| Crystal | Symmetry | System | expt. | Functional | Remark | Result |
|---|---|---|---|---|---|---|
| cubic pyrochlore Ca₂Ta₂O₇ | - | uniaxial strain ε = -4.5% along [111] | - | vdW-DF-cx | - | strain energy per atom 23.10 meV atom⁻¹; tension-positive uniaxial stress -12.66 GPa |
| NaAuGeSe2 | P2/c | - | - | MACE-MPA-0 (machine-learned potential) | without LO-TO splitting | highest Γ-point phonon frequency 226 cm-1 |
| In₂CS | I4̄2d | - | - | DFT-PBEsol | doubtful | static ε_r 14.8 |
| Ba₄Zn₂SbAsBi₂ | Cm | fixed Sr₄Zn₂SbAsBi₂ cell | - | PET-OMAD-S (machine-learned potential) | without LO-TO splitting | highest Γ-point phonon frequency 206 cm-1 |
| Ir₂PdIn₂Ga | I4mm | - | - | DFT-PBEsol | - | incompressibility 183 GPa |
| BeSe | P4₂/mnm | uniaxial strain ε = +2% along [001] | BeSe (F-43m): highest zone-centre phonon = 501 cm⁻¹ (film, Raman scattering) | DFT-PBEsol | without LO-TO splitting | highest Γ-point phonon frequency 557 cm-1 |
| IrNiSi₄ | P4/mmm | - | - | PET-OMat-S (machine-learned potential) | - | VRH shear modulus G 41.32 GPa; Young's modulus E in the Hill approximation 114.2 GPa; C11 226.3 GPa; C12 103.2 GPa; C13 144.6 GPa; C33 214.5 GPa |
| CoAl₂ | Fm3̄m | - | - | SevenNet-l3i5 (machine-learned potential) | - | VRH shear modulus G 30.53 GPa; Young's modulus E in the Hill approximation 83.46 GPa; C11 143.4 GPa; C12 84.90 GPa; C44 31.40 GPa; Poisson's ratio (Voigt–Reuss–Hill average) 0.367 |
| rhombohedral KNbO₃ | R3m | - | - | evGW0@r2SCAN | - | calculated energy band gap 3.97 eV |
| ZnGeAsSb | Cc | - | - | DFT-r2SCAN | - | formation energy from the elements -0.13 eV per atom |
| PbMg₃SSe₃ | Pmm2 | - | - | DD-PBE0 | - | calculated energy band gap 2.03 eV |
| In7NP6 | I-4m2 | - | - | DFT-PBEsol | - | incompressibility 73 GPa |
| LaPdGe2Si | I4mm | - | - | WC | - | average DOS within approximately ±0.2 eV of the Fermi level 0.272 states/eV per atom |
| Hf2AlB6 | P6/mmm | - | - | TM | - | average DOS within approximately ±0.2 eV of the Fermi level 0.137 states/eV per atom |
| LiGaS₂ | I4̄2d | - | - | r2SCAN+SOC | - | CBM effective mass 0.37 m_e |
| Pt₃Se₄Te₂ | P3m1 | at 1 gigapascals | - | MN15-L | - | average DOS within approximately ±0.2 eV of the Fermi level 0.294 states/eV per atom |
| Cu₂ZnI₂Cl₂ | Cmm2 | - | - | DFT-PBEsol | - | static ε_r 7.1 |
| TiPt₂Ni | I4/mmm | - | - | DFT-r2SCAN | - | formation energy from the elements -0.81 eV per atom |
| NiAs-type ScTe | P6₃/mmc | +1% (112̄0) biaxial strain | - | DFT-HSE06 | - | average DOS within approximately ±0.2 eV of the Fermi level 0.527 states/eV per atom; average band velocity magnitude at E_F 4.678 10⁵ m/s; strain energy per atom 2.061 meV atom⁻¹; average in-plane stress (σ_xx + σ_yy)/2 (tensile > 0) 1.221 GPa |
| Mg2SiO4 | P-3m1 | +2.4% uniaxial strain along [11-20] | unstrained Mg2SiO4 (Pnma): density = 3.222 g/cm³ (300 K) | DFT-r2SCAN | - | c 4.765 Å; crystal density 3.164 g/cm3; average nearest-neighbor distance 1.766 Å; distance from oxygen to the closest atom in its first coordination shell 1.615 Å; longest O bond length in the first coordination shell 1.656 Å; mean strain normal to the load axis -0.587 % |
| Cs2NaInI4 | P2/m | - | - | AM05 | - | V/N 48.0 Å³/atom |
| Al2AuZn3 | R-3m | - | - | MACE-MPA-0 (machine-learned potential) | doubtful: the cell is unstable against strain in DFT | C11 86.75 GPa; C12 55.33 GPa; C13 75.21 GPa; C33 92.32 GPa; C44 12.40 GPa |
| Al₂Ga₂Sb₃As | P3m1 | - | - | DFT-PBEsol | - | formation energy from the elements -0.17 eV per atom |
| ScAlN₂ | R3m | - | - | DFT-r2SCAN | - | unit-cell edge length a 3.259 Å; c 16.25 Å; crystal density 3.331 g/cm3; average nearest-neighbor distance 1.948 Å; distance from nitrogen to the closest atom in its first coordination shell 1.887 Å; longest N bond length in the first coordination shell 2.143 Å |
| Al₇InO₁₂ | Pm | - | - | DFT-PBEsol | - | V/N 11.5 Å³/atom |
| VNi | P4/mmm | - | - | rMS-RPBEl | - | formation energy from the elements -0.21 eV per atom |
| WNb₃SSe₇ | P3m1 | - | - | rVV10 | without LO-TO splitting | highest Γ-point phonon frequency 349 cm-1 |
| alpha-Ta₂C | P3̄m1 | - | - | optB88-vdW | doubtful | average band velocity magnitude at E_F 4.164 10⁵ m/s |
| MgHfGa₂ | P4/mmm | - | - | MACE-MPA-0 (machine-learned potential) | - | formation energy from the elements -0.35 eV per atom |
| BaCuAgGeS3Se | P1 | - | - | DD-r2SCANH | - | calculated energy band gap 1.97 eV |
| A15 V₃Au | - | +2.4% biaxial strain parallel to (001), zero out-of-plane strain | - | DFT-HSE06 | - | lowest optical phonon frequency at Γ (imaginary shown as negative) 97.46 cm-1 |
| ZrSeH₂ | R3m | - | - | DFT-PBEsol | - | lowest optical phonon frequency at Γ (imaginary shown as negative) 187.5 cm-1 |